DFT results

| Compound | Space group | Theory | Remark | Result | measured |
|---|---|---|---|---|---|
| K₂SiN₂ | Ibam | AFQMC on cohesion (with the RPA's size correction) | - | AFQMC cohesive energy 3.928 eV per atom; fraction of the cohesive energy due to electron correlation 47 % | - |
| Li₂Mn₃F₈ | P1̄ | r2SCAN+U | - | density ρ 3.62 g/cm³; formation energy with respect to competing phases 22 meV/atom | - |
| IrSbTe | P2₁3 | HSE06+D3 | - | calculated bandgap 1.13 eV | - |
| post-perovskite CaIrO₃ | - | r²SCAN | - | volume per atom 11.3 Å³/atom | volume 11.30 Å³/atom (100 K, diffraction) |
| CaRh₂Ge₂ | I4/mmm | r²SCAN | - | bulk modulus B0 113 GPa | - |
| FePd₄Pt₅ | Cmmm | r²SCAN | - | bulk modulus B0 221 GPa | - |
| SmHO | F4̄3m | r²SCAN | - | G-modulus 73 GPa; modulus of elasticity in tension 184 GPa | - |
| ferrous pseudobrookite (FeTi₂O₅) | - | r2SCAN+U | - | G-modulus 66 GPa; modulus of elasticity in tension 177 GPa | - |
| Tl₃PmSe₃ | P2₁/m | derived from G0W0@HSE06 | 4f levels left out | ΔEg (G₀W₀ − HSE06) 0.49 eV | - |
| La3Ni4Si4 | Immm | the RPA on the bulk modulus (on r2SCAN's orbitals) | - | bulk modulus K calculated within the RPA 108 GPa | - |
| lakargiite (CaZrO₃) | - | r²SCAN | - | density ρ 4.62 g/cm³; formation energy with respect to competing phases -20 meV/atom; cohesion energy 6.84 eV per atom | density 4.621 g/cm³ (perovskite type, X-ray cell volume) |
| CrAlGe | F222 | r²SCAN | - | magnetic moment 0.18 Bohr magnetons per atom | CrAlGe (TiSi2 type, orthorhombic, Fddd): saturation moment per atom 0.138 μB (5 K, Arrott plot) |